DFT results

formula & symmetry & system & method & volume [Å³/atom] & measured \\
\hline
XA-type Ti$_{2}$CoAl & - & - & SevenNet-0 (machine-learned potential) & 14.4 & - \\
SiGe9 & I-4m2 & - & LDA & 21.6 & - \\
NbTiN & P31m & - & TM & 12.8 & - \\
Ti$_{3}$Mg$_{5}$ & Pmmm & - & r²SCAN & 20.1 & - \\
TiO & P$\bar{6}$m2 & - & LDA & 9.2 & TiO (Fm-3m): volume 9.89 Å³/atom (diffraction) \\
Sn$_{2}$GeSe$_{3}$ & Cm & - & HSE03 & 26.4 & - \\
CrO$_{2}$ & Pa$\bar{3}$ & - & GGA-PBEsol & 8.5 & CrO2 (P42/mnm): volume 9.50 Å³/atom (diffraction) \\
MgHgS$_{2}$ & Pmc2$_{1}$ & - & MACE-MPA-0 (machine-learned potential) & 25.1 & - \\
MgGeP$_{2}$ & P$\bar{4}$m2 & under uniaxial strain of -1.5% in the [100] direction & HSE & 21.7 & - \\
H$_{2}$InI$_{2}$Br$_{3}$ & P1 & - & MACE-MPA-0+D3(BJ) (machine-learned potential) & 32.8 & - \\
VPd$_{5}$Zn & P4/mmm & - & GGA-PBEsol & 14.8 & - \\
NaLiH4O2BrI & Pm & - & PBEsol+D3(BJ) & 14.3 & - \\
Y2Sc2Se3S & Pm & -1% biaxial strain in the (001) plane & HISS & 21.0 & - \\
Rb$_{2}$PdF$_{6}$ & P$\bar{3}$m1 & - & vdW-DF2 & 17.2 & Rb2PdF6 (Fm-3m): volume 17.48 Å³/atom (diffraction) \\
CaMg$_{5}$P$_{4}$ & P$\bar{3}$m1 & - & r²SCAN & 20.5 & - \\
LuSc3S4F4 & I4mm & +2.25% biaxial strain in the (110) plane & OFR2 & 14.2 & - \\